RbAuCl4 (C2/c): theory against experiment

Density. In the lab it is 3.95 g/cm³ and 4.02 g/cm³ (pycnometry). Calculations give 3.58 g/cm³ with DFT-PBE, 4.17 g/cm³ with r2SCAN+rVV10 and 3.94 g/cm³ with DFT (r2SCAN).

Volume. Experiment gives 29.33 Å³/atom (diffraction). Calculations give 26.01 Å³/atom with DFT (LDA), 38.1 Å³/atom with revPBE, 29.83 Å³/atom with r2SCANh, 29.73 Å³/atom with r2SCAN0, 32.11 Å³/atom with revTPSS, 29.01 Å³/atom with vdW-DF-cx, 29.16 Å³/atom with DFT-PBEsol, 32.78 Å³/atom with DFT-PBE, 28.34 Å³/atom with rVV10, 29.83 Å³/atom with DFT (r2SCAN), 28.16 Å³/atom with HSE06+D3, 31.91 Å³/atom with PBE0, 28.11 Å³/atom with r2SCAN+rVV10 and 31.95 Å³/atom with hybrid DFT (HSE06).

Band gap. Experiment gives 2.37 eV (optical gap, layered ABX4 type, monoclinic, powder absorption spectroscopy). Calculations give 1.97 eV with DFT-PBE, 4.31 eV with GW (G0W0 from r2SCAN), 1.82 eV with rev-vdW-DF2, 2.00 eV with DFT-PBEsol, 3.18 eV with hybrid DFT (HSE06), 3.93 eV with PBE0, on the r2SCAN+rVV10 structure, 4.23 eV with r2SCAN0, 3.17 eV with HSE06, on the r2SCAN+rVV10 structure, 3.50 eV with B3LYP, on the r2SCAN+rVV10 structure, 2.32 eV with TASK, on the r2SCAN+rVV10 structure, 1.70 eV with DFT (LDA), 2.92 eV with r2SCANh, on the r2SCAN+rVV10 structure, 3.27 eV with HSE06+D3 and 4.11 eV with PBE0.

Formation energy. Measurements give -614 kJ/mol, or -1.06 eV/atom (formation enthalpy, isoperibol solution calorimetry). Calculations give -0.992 eV/atom with DFT-PBE, -1.126 eV/atom with DFT (LDA), -1.075 eV/atom with vdW-DF-cx, -1.021 eV/atom with PBE0, -1.071 eV/atom with MACE-MPA-0 (machine-learned potential), -1.121 eV/atom with optB86b-vdW, -1.136 eV/atom with r2SCANh, -1.111 eV/atom with rVV10, -1.132 eV/atom with DFT (r2SCAN), -1.016 eV/atom with hybrid DFT (HSE06), -0.945 eV/atom with revPBE, -1.027 eV/atom with HSEsol, -1.056 eV/atom with PBE+D3 and -0.989 eV/atom with DFT-PBEsol.